When ordered Ca0.5Sr0.5HfO3 in P4/mmm is calculated with SevenNet-l3i5 (machine-learned potential), the mean atomic volume is 14.0 Å^3/atom. We ran MACE-MPA-0 (machine-learned potential) on SnBi2S2Te2 in I-4m2 and found that its mean atomic volume is 30.6 Å^3/atom. When LuScGaAlO6 in Cm is calculated with DFT-PBE, the mean atomic volume is 11.4 Å^3/atom. We ran DFT-PBE on fcc copper and found that its mean atomic volume is 11.9 Å^3/atom. As measured, it has a volume of 11.81 Å³/atom (diffraction). We ran DFT (LDA) on In4NAs3 in Pmm2 and found that its mean atomic volume is 23.5 Å^3/atom. We ran DFT-PBE on AlBNP in P3m1 (at p = 5 GPa) and found that its mean atomic volume is 11.3 Å^3/atom. We ran PET-MAD-S 1.6 (machine-learned potential) on rock-salt magnesium monoxide (-0.8% equibiaxial strain in (001)) and found that its mean atomic volume is 9.2 Å^3/atom. Experimentally, unstrained MgO (Fm-3m) has a volume of 9.35 Å³/atom (300 K, diffraction). We ran PET-OMAD-S (machine-learned potential) on K2AgInCl6 in Fm-3m and found that its mean atomic volume is 27.0 Å^3/atom. We ran DFT-PBEsol on ordered Mg0.5Zn0.5O in Cm and found that its mean atomic volume is 11.8 Å^3/atom. When Nb2TiWO8 in Cm (-0.75% axial strain in the [001] direction) is calculated with SevenNet-0 (machine-learned potential), the mean atomic volume is 14.0 Å^3/atom. When Ti3Mo2Cu5 in P3m1 (at p = 15 GPa) is calculated with EAM (force field), the mean atomic volume is 13.4 Å^3/atom. We ran DFT-PBEsol on Nb2O5 in Pbam and found that its mean atomic volume is 17.6 Å^3/atom. Experiment gives Nb2O5 (C2/c) a volume of 11.91 Å³/atom (diffraction).